DFT results

[DFT (r2SCAN)] Sn3Ge2 (space group P4/mbm), +1% uniaxial strain parallel to [110] (remark: doubtful): largest Ge–ligand distance in the first coordination shell = 3.297 Å
[PBE+D3(BJ)] TaWS2Se2 (space group P-6m2), -0.8% uniaxial strain along [11-20]: density of states N(E) averaged over approximately EF ± 0.2 eV = 0.451 states/eV per atom
[MACE-MPA-0 (machine-learned potential)] AlGaS3 (space group Cm): lowest zone-centre optic mode frequency (negative when imaginary) = 70.39 1/cm
[DFT (LDA)] HgCdSe2 (space group R3m), -1% biaxial strain parallel to (0001): strain-induced change in total energy = 1.478 meV per atom, direction-averaged in-plane stress σip (positive for tension) = -0.841 GPa
[DFT-PBE] MgB2C2 (space group P-3m1): cell volume per atom = 7 Å³ per atom
[DFT (r2SCAN)] CdMgGe2O4 (space group Pm) (remark: doubtful): conduction-band effective mass = 0.54 mₑ
[GFN1-xTB (tight binding)] MoSSe (space group P-6m2), +1.6% biaxial strain parallel to (0001) (remark: doubtful: it relaxed to a cell whose proportions differ from the given one's by over 8%): strain-induced change in total energy = 5.041 meV per atom, direction-averaged in-plane stress σip (positive for tension) = 2.578 GPa
[revPBE] stannite-type FeCu2GeS4: total magnetic moment per atom = 0.5 Bohr magnetons per atom
[hybrid DFT (HSE06)] In3P2As (space group I-4m2): theoretical min. direct gap = 0.831 eV
[DFT (r2SCAN)] beta′-molybdenum(VI) oxide, +0.5% biaxial strain parallel to (001): theoretical energy gap = 1.9 eV; vs experiment: unstrained MoO3 (α, orthorhombic): band gap = 3.0 eV (bulk, approximate value)
[SCAN] BeS2 (space group Cccm), +4.5% biaxial strain parallel to (001): conduction-band effective mass = 0.43 mₑ
[MEAM (force field)] L10 FePt (space group P4/mmm), -1.6% biaxial strain in the (001) plane: cell volume per atom = 13 Å³ per atom; vs experiment: unstrained FePt (P4/mmm): volume = 13.80 Å³/atom (diffraction)
[optB88-vdW] C54 titanium digermanide (space group Fddd): density of states N(E) averaged over approximately EF ± 0.2 eV = 0.379 states/eV per atom
[rev-vdW-DF2] MoWO6 (space group P21/m), +2% biaxial strain parallel to (001): strain-induced change in total energy = 8.454 meV per atom, direction-averaged in-plane stress σip (positive for tension) = 5.228 GPa
[DFT-PBE] GaInO3 (space group R-3), +2.4% biaxial strain parallel to (0001): direction-averaged hole mass mh (harmonic mean) = 2.290 mₑ
[DFT (LDA)] ZrNb4N5 (space group R-3m), using the Nb4TaN5 cell parameters: density of states N(E) averaged over approximately EF ± 0.2 eV = 0.452 states/eV per atom
[DFT (LDA)] CdKSb (space group P63mc) (remark: doubtful: the gap is so narrow that the bands may be crossed or inverted): theoretical min. direct gap = 0.041 eV
[DFT (r2SCAN)] Pt2TiS2Se4, ultrathin sheet, εxx = +2%, other strain components zero, x ∥ shortest lattice vector: average nearest-neighbor distance = 2.447 Å, distance between the outermost atomic planes = 3.095 Å, min. Se–1NN distance = 2.474 Å, largest Se–ligand distance in the first coordination shell = 2.650 Å
[DFT-PBEsol] Mg2SbCl (space group P3m1) (remark: without LO-TO splitting): maximum zone-center phonon frequency (no LO-TO splitting) = 318 1/cm
[LDA+U] chromium sulfide bromide (CrSBr) (space group Pmmn), magnetic moments reversed on every other (010) plane: theoretical energy gap = 0.9 eV; vs experiment: CrSBr (Pmmn): band gap = 1.5 eV (approximate)
[DFT-PBE] Sn2CuAgNi4 (space group P4/mmm), +2.25% [100]/[001] shear strain: average nearest-neighbor distance = 2.590 Å, min. Sn–1NN distance = 2.566 Å, largest Sn–ligand distance in the first coordination shell = 3.177 Å
[MACE-MPA-0 (machine-learned potential)] lithium tellurite (Li2TeO3) (space group Cc): E_f = -1.7 eV/atom
[DFT (r2SCAN)] zinc-blende SnC (space group F-43m): theoretical min. direct gap = 0.949 eV
[PET-OMat-S (machine-learned potential)] RuPdPtCo (space group Pmmm): G_VRH = 96.56 GPa, modulus of elasticity (Hill average) = 250.2 GPa, Poisson's ratio νH in the Hill approximation = 0.296, polycrystalline longitudinal sound velocity = 4.936 km/s, aggregate shear-wave velocity VS = 2.658 km/s, Debye temperature from elastic constants = 366.4 K